At the MACE-MPA-0+D3(BJ) (machine-learned potential) level, orthorhombic Ba2CaTi3O9 (Amm2, #38) (-1.5% biaxial strain in the (001) plane) shows a volume of 12.3 Å³ per atom.
According to optB88-vdW, WMoSe4 (P-6m2) (+2.25% biaxial strain in the (0001) plane) has a volume of 21.8 Å³ per atom.
According to DFT-PBE, cubic TiNbRu2 (Fm-3m, #225) (at 5 GPa) has a volume of 15.1 Å³ per atom.
According to SevenNet-l3i5 (machine-learned potential), monoclinic niobium pentoxide (P2/m, #10) has a volume of 14.4 Å³ per atom. Experiment gives Nb2O5 (C2/c) a volume of 11.91 Å³/atom (diffraction).
At the DFT-PBE level, tetragonal SnWO5 (I4mm, #107) (at 3 GPa) shows a volume of 18.6 Å³ per atom.
At the DFT-PBE level, tetragonal Ga4PAs3 (I-42m, #121) (-4.5% biaxial strain in the (001) plane) shows a volume of 21.7 Å³ per atom.
According to PET-MAD-S 1.6+D3(BJ) (machine-learned potential), rhombohedral Cd2Hg2SeTe3 (R3m, #160) has a volume of 33.2 Å³ per atom.
According to GFN1-xTB (tight binding), rhombohedral Ga3AlO6 (R3, #146) has a volume of 10.3 Å³ per atom.
At the PET-OMat-S (machine-learned potential) level, trigonal FeNi5 (P-3m1, #164) (at 4 GPa) shows a volume of 10.4 Å³ per atom.
According to PBE+D3, rhombohedral BaCaF2Cl2 (R3m, #160) has a volume of 23.5 Å³ per atom.
At the DFT-PBEsol level, rhombohedral cadmium metastannate (R32, #155) shows a volume of 12.9 Å³ per atom.
At the PET-MAD-S 1.6 (machine-learned potential) level, rhombohedral Sn4Se3Te (R-3m, #166) shows a volume of 28.7 Å³ per atom.